Computed values

PET-OMat-S (machine-learned potential) run on Ti4MoCo3 (space group P4/mmm) finished: atomic volume = 13.9 Å^3/atom
r2SCAN run on Si (space group C2/m) finished: atomic volume = 20.9 Å^3/atom [observed: Si (Fd-3m): volume = 20.02 Å³/atom (298 K, diffraction)]
rev-vdW-DF2 run on Bi2SeTe2 (space group R3m, rhombohedral) finished: atomic volume = 32.7 Å^3/atom
r2SCAN run on PbPtNb (space group P-62m, hexagonal) finished: atomic volume = 19.1 Å^3/atom
r2SCAN run on BaMgAgGa (space group R3m), +3.6% uniaxial strain along [0001] finished: atomic volume = 29.1 Å^3/atom
AM05 run on SnIn3Mg4 (space group P4/mmm, tetragonal) finished: atomic volume = 23.0 Å^3/atom
HSE06 run on Ga5NPAs3 (space group P1, triclinic), P1 order with 40% unlike pairs finished: atomic volume = 19.6 Å^3/atom
r2SCAN+D3(BJ) run on C8H6N2O2S4 (space group P-1), at 6 GPa finished: atomic volume = 9.8 Å^3/atom [observed: C8H6N2O2S4 (P-1) at ambient pressure: volume = 12.81 Å³/atom (298 K, diffraction)]
r2SCAN run on AuSbAs (space group P213), at 1 GPa finished: atomic volume = 22.6 Å^3/atom
MACE-MPA-0+D3(BJ) (machine-learned potential) run on K2O8IBr (space group I-4m2) finished: atomic volume = 18.8 Å^3/atom
WC run on Sn3In2Ni3 (space group R-3m, rhombohedral) finished: atomic volume = 18.8 Å^3/atom
r2SCAN run on fcc elemental tin (remark: doubtful: the k-mesh, or the interpolation on it, may be too coarse) finished: atomic volume = 27.4 Å^3/atom [observed: Sn (I41/amd): volume = 27.05 Å³/atom (diffraction)]
PBEsol run on Zn3Ru2Y (space group P6/mmm, hexagonal) finished: atomic volume = 16.1 Å^3/atom
SevenNet-l3i5 (machine-learned potential) run on Sn4CuCo2Ni (space group C2/m, monoclinic) finished: atomic volume = 17.7 Å^3/atom
r2SCAN+rVV10 run on Fe2B (iron hemiboride) (space group I4/mcm, tetragonal), +2.4% biaxial strain in the (001) plane (remark: doubtful) finished: atomic volume = 9.3 Å^3/atom [observed: unstrained Fe2B (I4/mcm): volume = 9.24 Å³/atom (diffraction)]
PBEsol run on Li4HF3 (space group Pm-3m, cubic) finished: atomic volume = 8.0 Å^3/atom